Computed values

[r2SCAN] Mg2FeH6 [P-3m1]: mean atomic volume = 8.8 Å3/atom [experiment: Mg2FeH6 (Fm-3m): volume = 7.38 Å³/atom (diffraction)]
[r2SCAN+U] Cr3VO6 (chromium vanadium oxide) [P-1, triclinic]: mean atomic volume = 9.8 Å3/atom